DFT results

| Formula | Space group | Case | Theory | Remark | Result | lab value |
|---|---|---|---|---|---|---|
| Ti3TaIn2 | P4/mmm | - | HSE | - | average DOS within approximately ±0.2 eV of the Fermi level 0.338 states/eV per atom | - |
| MnK2Cl4Br2 | #139 | -1.2% (001) biaxial strain | MACE-MPA-0 (machine-learned potential) | - | volume per atom 28.8 Å³/atom | - |
| RuMo | #221 | - | GGA-PBEsol | doubtful | average DOS within approximately ±0.2 eV of the Fermi level 1.948 states/eV per atom; spin polarisation near the Fermi level 16.41 %; largest atomic spin magnetic moment 0.315 μB | - |
| Ti6Si2P | #189 | - | GGA-PBEsol | - | calculated E_gap 0.00 eV | - |
| RuMo3Nb4 | #47 | - | HSE | - | calculated E_gap 0.00 eV | - |
| AlCsF4 | #123 | - | GGA-PBEsol | - | static dielectric constant κ 7.3 | - |
| LaNiCuGa | R3m | - | GGA-PBEsol | - | bulk modulus B 88 GPa | - |
| antiperovskite Mn4N | #221 | at 3 GPa | r²SCAN | - | net magnetization 2.76 μB/atom | Mn4N (Pm-3m) at ambient pressure: saturation moment per atom = 0.24 μB (net moment per unit cell of Mn4N) |
| In7P5As2 | #160 | - | DD-r2SCANH | - | calculated minimum direct energy gap 0.974 eV | - |
| Cr4N | #65 | - | TPSS | - | E_f -0.06 eV/atom | - |
| AlIrRuHf | #216 | -1% axial strain in the [111] direction | vdW-DF2 | - | frequency of the lowest Γ-point optical mode (negative values denote imaginary frequencies) 152.7 cm^-1 | - |
| CaCd3F8 | Pm-3m | - | HSE06+BSE | - | index of refraction n at a wavelength of 589 nm accounting for electron-hole attraction 1.657 | - |
| Cd6S2Te3Se | #8 | - | GGA-PBEsol | - | shear modulus (VRH average) 14.72 GPa; Young's modulus (Voigt–Reuss–Hill average) 40.01 GPa; largest normal-mode wavenumber at the simulation cell's Brillouin-zone center 263.1 cm^-1; mixing energy relative to Cd3STe2 and Cd3SSe2 in the P3m1 structure 4.814 meV/atom; isotropic Poisson ratio (VRH) 0.359; longitudinal wave velocity of the polycrystalline aggregate 3.467 km/s | - |
| Ir3NbSi4 | #146 | - | MACE-MPA-0 (machine-learned potential) | - | shear modulus (VRH average) 74.80 GPa; Young's modulus (Voigt–Reuss–Hill average) 200.8 GPa; elastic stiffness constant C11 311.7 GPa; elastic stiffness constant C12 159.3 GPa; elastic stiffness constant C13 150.0 GPa; elastic stiffness constant C33 367.7 GPa | - |
| PbPdBr6 | #166 | - | SevenNet-l3i5 (machine-learned potential) | - | shear modulus (VRH average) 4.87 GPa; Young's modulus (Voigt–Reuss–Hill average) 13.06 GPa; elastic stiffness constant C11 16.74 GPa; elastic stiffness constant C12 8.65 GPa; elastic stiffness constant C13 10.55 GPa; elastic stiffness constant C33 38.56 GPa | - |
| SrBaSi | #216 | - | GGA-PBEsol | - | volume per atom 38.3 Å³/atom | - |
| Ga2InAsSb2 | Imm2 | - | HISS | - | calculated E_gap 0.63 eV | - |
| AuPdRhZr | #47 | -1.6% axial strain in the [010] direction | GGA-PBEsol | without LO-TO splitting | maximum zone-center phonon frequency (no LO-TO splitting) 202 cm^-1 | - |
| HfIrPtAu | Pmmm | - | r²SCAN | - | calculated E_gap 0.00 eV | - |
| ordered Al0.5Ga0.5P0.25As0.25Sb0.5 | #38 | - | HSE | - | calculated E_gap 0.91 eV | - |
| NiCuO2 | #12 | - | OFR2 | - | net magnetization 0.25 μB/atom | - |
| YNi2Si2 | I4/mmm | +2% biaxial strain in the (110) plane | r²SCAN | - | average DOS within approximately ±0.2 eV of the Fermi level 0.627 states/eV per atom; E_strain 8.977 meV/atom; mean in-plane stress σ_∥ (positive = tensile) 4.533 GPa | - |
| Ge6SiC | #156 | - | r²SCAN | - | frequency of the lowest Γ-point optical mode (negative values denote imaginary frequencies) 56.44 cm^-1 | - |
| ThK2GeSeS3 | #6 | - | GGA-PBEsol | - | frequency of the lowest Γ-point optical mode (negative values denote imaginary frequencies) -81.37 cm^-1; mean electronic dielectric constant ε_∞ 6.346; orientationally averaged refractive index in the long-wavelength limit 2.519 | - |
| MoVSe3Te | #156 | keeping the TaMoSe3Te lattice | r²SCAN | - | net magnetization 0.17 μB/atom | - |
| Ta2CrRh9 | P-3m1 | - | DFT-LDA | - | average DOS within approximately ±0.4 eV of the Fermi level 0.850 states/eV per atom; spin polarisation near the Fermi level 25.27 %; largest atomic spin magnetic moment 1.471 μB | - |
| MnSiO3 | Pmma | - | r²SCAN | not the ground state; doubtful: it includes the strain energy of another functional's geometry | E_f -2.52 eV/atom | MnSiO3 (P-1): formation enthalpy = -302 kcal/mol (298 K) |
| AtCl3 | #36 | strained +5.4% in shear between [100] and [001] | rVV10 | doubtful: it relaxed to a cell whose proportions differ from the given one's by over 8%; without LO-TO splitting | maximum zone-center phonon frequency (no LO-TO splitting) 292 cm^-1 | - |
| ordered ScSe0.5Te0.5 | #166 | - | DFT-LDA | - | elastic stiffness constant C13 64.60 GPa; elastic stiffness constant C33 134.9 GPa; elastic stiffness constant C44 66.80 GPa; isotropic Poisson ratio (VRH) 0.282; longitudinal wave velocity of the polycrystalline aggregate 5.003 km/s; speed of sound (shear waves, polycrystal) 2.757 km/s | - |
| In2LaKBr6 | #146 | - | r²SCAN | - | crystal density 3.676 g cm⁻³; mean nearest-neighbour distance 3.043 Å; lattice parameter along the a axis 8.268 Å; unit-cell edge length c 20.30 Å; average distance from the La site to its 6 nearest neighbors 2.955 Å | - |
| Al3Ru2 | #139 | -3% (110) biaxial strain | GGA-PBEsol | - | frequency of the lowest Γ-point optical mode (negative values denote imaginary frequencies) 139.3 cm^-1 | - |
| YSeF | #129 | - | r²SCAN | - | volume per atom 21.2 Å³/atom | YSeF (Pnma): volume = 21.28 Å³/atom (diffraction) |